SrPtP (P63/mmc) | DFT-PBEsol | volume 21 Å³ per atom
PtPdNi2Si2 (P4mm), uniaxially strained by +1.6% along [001] | MACE-MPA-0 (machine-learned potential) | volume 13 Å³ per atom
ordered W2Al0.25Ga0.75 (Immm) | DFT-r2SCAN (remark: doubtful: the average over energy may be far from the value at the Fermi level itself, and can even change the other way) | density of states within about 0.4 eV of the Fermi level 0.611 states/eV per atom
CaYAg2Ga4 (Amm2) | DFT-PBEsol | energy of formation -0.5 eV per atom
InTe (Fm-3m) | SCAN | density of states within about 0.4 eV of the Fermi level 0.396 states/eV per atom
ordered K0.25Na0.25Li0.5BeP (C2/m) | DFT-r2SCAN (remark: without LO-TO splitting) | top optical phonon 675 cm⁻¹
Sr2Cr3As2O2 (I-4m2) | DFT-r2SCAN | volume 17 Å³ per atom
NaIn2I3 (Immm), under biaxial strain of -4.5% in the (010) plane, other dimensions fixed | DFT-PBEsol (remark: without LO-TO splitting) | top optical phonon 177 cm⁻¹
Ta7Cr (Cmmm) | PBEsol+DMFT | largest lasting moment of a d shell in the paramagnet 0.428 μB | largest instantaneous moment of a d shell 1.972 μB | mass enhancement of the quasiparticles 1.077
B1 ZrC, uniaxially strained by -2% along [111] | rSCAN | volume 13 Å³ per atom [measured: unstrained ZrC (Fm-3m): volume = 12.98 Å³/atom (298 K, diffraction)]
TeS2 (R-3m), (0001) biaxial strain, ε = -1% | vdW-DF3-opt2 | volume 25 Å³ per atom
cubic BaZrO3 (Pm-3m), under uniaxial strain of +2% in the [001] direction, other dimensions fixed | DFT-r2SCAN | mean distance to the nearest neighbour 2.285 Å | shortest distance from O to its first shell of neighbours 2.103 Å | longest distance from O to its first shell of neighbours 2.145 Å
LiPbIrH6 (F-43m) | r²SCAN+rVV10 (remark: doubtful) | hole mass (harmonic mean over directions) 1.862 m_e
EuIr3B2 (P6/mmm) | PET-OMat-S (machine-learned potential) (remark: without LO-TO splitting) | top optical phonon 614 cm⁻¹
ordered Cd0.25Hg0.5Mg0.25Te (I-4) | SG4 | computed band gap 0.4 eV
Ba2AuN (R3m) | DFT-PBEsol | bulk modulus 42 GPa
AgAl3As2Te2 (P-4m2), (100) biaxial strain, ε = -1.6% | DFT-r2SCAN | energy relative to the unstrained cell 5.070 meV/atom | mean in-plane stress, positive in tension -1.929 GPa
HfSnPtS6 (P3m1) | r²SCAN+rVV10 | energy of formation -1.0 eV per atom
ordered AlP0.75As0.25 (Amm2) | DFT (LDA) | lowest optical phonon at the zone centre (negative if imaginary) 85.16 cm⁻¹
K3Cl2Br (P-3m1) | DFT-HSE06 | computed band gap 5.7 eV
tetragonal AgInS2, uniaxially strained by +1% along [100] | HISS | computed smallest direct gap 2.087 eV | energy relative to the unstrained cell 0.237 meV/atom | uniaxial stress, positive in tension 0.312 GPa [measured: unstrained AgInS2 (chalcopyrite, I-42d): band gap = 1.9 eV]
SrAgI5Br (P1) | DFT-PBEsol | lowest optical phonon at the zone centre (negative if imaginary) 23.84 cm⁻¹
Ga3AlN3P (R3m), +1% biaxial strain in the (0001) plane | DFT-r2SCAN | volume 13 Å³ per atom
SrZn3Ga (I4mm) | DFT-r2SCAN | volume 20 Å³ per atom
NaClF6 (R-3) | PET-MAD-S 1.6 (machine-learned potential) | volume 12 Å³ per atom
ordered Mg0.5Zn0.5S0.5Se0.5 (P-4m2), (001) biaxial strain, ε = +1% | DFT-HSE06 | computed band gap 3.2 eV
Ti3C2N (Immm) | DFT-r2SCAN | density of states within about 0.4 eV of the Fermi level 0.254 states/eV per atom
MgHgZnSe3 (P3m1), (11-20) biaxial strain, ε = -1% | Hartree-Fock | volume 28 Å³ per atom
Mg4AuAl (I422) | SCAN | density of states within about 0.2 eV of the Fermi level 0.330 states/eV per atom
TiTaInC (P-6m2), same cell size and shape as TiVInC | BLYP | density of states within about 0.2 eV of the Fermi level 0.401 states/eV per atom
NaGaO2 (I-42d) | r²SCAN+rVV10 | volume 13 Å³ per atom [measured: NaGaO2 (Pna21): volume = 13.12 Å³/atom (diffraction)]
SrZn3Ag2 (P6/mmm), same cell size and shape as SrAu3Ag2 | DFT-HSE06 | density of states within about 0.2 eV of the Fermi level 0.406 states/eV per atom